[PBEsol0] pyrochlore In2Ge2O7, (110) in-plane biaxial strain of +0.5%: computed band gap = 3.7 eV; vs lab value: unstrained In2Ge2O7 (C2/m): band gap 4.43 eV
[rev-vdW-DF2] AuYO2 (P4mm): formation energy = -1.7 eV per atom
[SevenNet-0 (machine-learned potential)] SnO (P63mc) (remark: doubtful: it includes the strain energy of another functional's geometry): formation energy = -0.9 eV per atom; vs lab value: SnO (P4/nmm): formation enthalpy -285.8 kJ/mol, or -1.481 eV/atom (298 K, Barin thermochemical tables)
[GGA-PBEsol] Zr2N2ClBr, free-standing 2D crystal: lowest optical phonon at the zone centre (negative if imaginary) = 94.71 cm⁻¹
[revPBE] AuSn2 (I4/mmm), -1.2% biaxial strain in the (001) plane (remark: doubtful: the k-mesh, or the interpolation on it, may be too coarse): density of states within about 0.2 eV of the Fermi level = 0.338 states/eV per atom, mean Fermi velocity = 9.900 10⁵ m/s
[GGA-PBE] ordered Hf0.5Ti0.5N (Pmmn), +3.6% shear, axes [010] and [001]: density of states at the Fermi level = 0.308 states/eV per atom, energy relative to the unstrained cell = 3.808 meV/atom, shear stress = 3.144 GPa
[GFN1-xTB (tight binding)] ordered W0.75Mo0.25S2 (Pmm2): volume = 17 Å³ per atom
[HSE06@PBE] GeO2 (C2221), (001) in-plane biaxial strain of +2%: computed band gap = 5.3 eV; vs lab value: unstrained GeO2 (rutile, P42/mnm): optical gap 5.35 eV (direct-allowed transition)